Calculated properties

PBEsol gives Li3SbS4 (I4/mmm) (at 1.5 GPa) a volume of 16.7 Å³/atom.
r²SCAN predicts that tetragonal HgTa$_{2}$O$_{6}$ (P4$_{2}$/mnm, tetragonal) (biaxial ε$_{∥}$ = -3%, (001) plane) has an energy relative to the unstrained cell of 18.93 meV/atom and a mean in-plane stress, positive in tension of -7.688 GPa.
SevenNet-l3i5 (machine-learned potential) gives ZnSe (P63mc) (started as P63mc (form 1)) a volume of 23.7 Å³/atom. As measured, ZnSe (F-43m) has a volume of 22.76 Å³/atom (diffraction).
N12 gives orthorhombic ordered In$_{0.25}$Ga$_{0.75}$P$_{0.5}$Sb$_{0.5}$ (Cmm2, orthorhombic) ([100] axis strained by +3%, remaining dimensions unchanged) an energy relative to the unstrained cell of 7.024 meV/atom and a uniaxial stress, positive in tension of 3.066 GPa.
HISS gives Mg6AgGa2 (P-62m) a density of states within about 0.2 eV of the Fermi level of 0.311 states/eV per atom, a shear modulus (Hill average) of 28.46 GPa, a Young's modulus (Hill average) of 71.74 GPa, an elastic constant C11 of 108.2 GPa, an elastic constant C12 of 25.09 GPa and an elastic constant C13 of 31.83 GPa.
PBEsol gives Ni2Ge3Si (Aem2) (at 1.5 GPa) a density of states within about 0.4 eV of the Fermi level of 0.351 states/eV per atom.
PBEsol+DMFT gives MgV2O4 (Cmcm) a largest lasting moment of a d shell in the paramagnet of 1.754 μB, a largest instantaneous moment of a d shell of 2.087 μB and a mass enhancement of the quasiparticles of 6.007.
MS2 gives trigonal Ga$_{3}$Se$_{2}$S (P3m1, trigonal) (biaxial ε$_{∥}$ = -1.5%, (0001) plane) a mean electron mass of 0.57 m_e.
r²SCAN predicts that cubic Cs$_{2}$GeF$_{6}$ (Fm$\bar{3}$m, cubic) has an energy of formation of -3.02 eV/atom.
PBEsol+DMFT gives tetragonal VCu$_{2}$Ge (I4/mmm, tetragonal) a largest lasting moment of a d shell in the paramagnet of 1.114 μB, a largest instantaneous moment of a d shell of 2.203 μB and a mass enhancement of the quasiparticles of 1.952.
r²SCAN gives IrGa2O6 (Pnnm) (-2% uniaxial strain along [100]) a volume of 10.7 Å³/atom.
HISS gives orthorhombic SiSe$_{2}$ (C222$_{1}$, orthorhombic) a theoretical band gap of 3.01 eV. Experiment gives SiSe2 (phase not stated) a band gap of 2.4 eV.
r²SCAN gives coesite (SiO2) (C2/c) (+2% biaxial strain in the (100) plane, other dimensions held) a mean distance to the nearest neighbour of 1.622 Å, a shortest distance from Si to its first shell of neighbours of 1.618 Å and a longest distance from Si to its first shell of neighbours of 1.631 Å.
r²SCAN predicts that tetragonal CaHf$_{2}$Pt$_{3}$ (P4/mmm, tetragonal) has a density of 13.86 g/cm³, a mean distance to the nearest neighbour of 2.843 Å, a lattice constant a of 3.365 Å, a lattice constant c of 10.39 Å and a mean distance from the Hf site to its 8 nearest neighbours of 2.816 Å.
r²SCAN-L predicts that ScPt3Ge (P4mm) has an energy of formation of -0.80 eV/atom.
r²SCAN predicts that tetragonal MnAl (P4/mmm, tetragonal) (moments aligned in the same direction) has a net moment of 1.34 μB/atom.
HSE06+D3(BJ) gives C32H30O8S2 (P-1) (at 1 GPa) a theoretical smallest direct gap of 1.200 eV and a hole mass (harmonic mean over directions) of 5.759 m_e.
HSE06 predicts that orthorhombic Y$_{3}$GaO$_{6}$ (Cmc2$_{1}$, orthorhombic) (at p = 5 GPa) has an onset of strong absorption (10 per μm) of 6.403 eV, a reflectance at 589 nm of 9.884 %, a refractive index at 589 nm of 1.917, an extinction coefficient at 589 nm of 0.000, a refractive index at 193 nm of 2.393 and an extinction coefficient at 193 nm of 0.156.
optB88-vdW predicts that Nb2Sn3S10 (C2/m) has a theoretical smallest direct gap of 0.297 eV.
PET-OMat-S (machine-learned potential) gives InB3SbAs3 (P1) a shear modulus (Hill average) of 55.63 GPa, a Young's modulus (Hill average) of 137.3 GPa, a Poisson's ratio (Hill average) of 0.234, a Vickers hardness (empirical estimate) of 8.400 GPa, a longitudinal speed of sound in a polycrystal of 5.372 km/s and a transverse speed of sound in a polycrystal of 3.166 km/s.
PBEsol predicts that orthorhombic Sc$_{3}$Fe$_{2}$RuSi$_{3}$ (Amm2, orthorhombic) (biaxial ε$_{∥}$ = -3.6%, (001) plane) has a longest distance from Sc to its first shell of neighbours of 2.991 Å and a strain normal to the (001) plane of 3.038 %.
evGW0@r²SCAN predicts that In4Ga2P5As (P3m1) (+3% uniaxial strain along [1-100]) has a theoretical smallest direct gap of 0.816 eV.
PET-OMat-S (machine-learned potential) gives orthorhombic Cd$_{7}$Cu (Fmmm, orthorhombic) (fixed Ag$_{7}$Cu cell) a shear modulus (Hill average) of 18.01 GPa, a Young's modulus (Hill average) of 51.80 GPa, a Poisson's ratio (Hill average) of 0.438, a longitudinal speed of sound in a polycrystal of 3.988 km/s, a transverse speed of sound in a polycrystal of 1.322 km/s and an elastic Debye temperature of 173.7 K.
BEEF-vdW predicts that rhombohedral CS$_{14}$ (R$\bar{3}$m, rhombohedral) (biaxial ε$_{∥}$ = +3%, (0001) plane) has a theoretical smallest direct gap of 2.728 eV.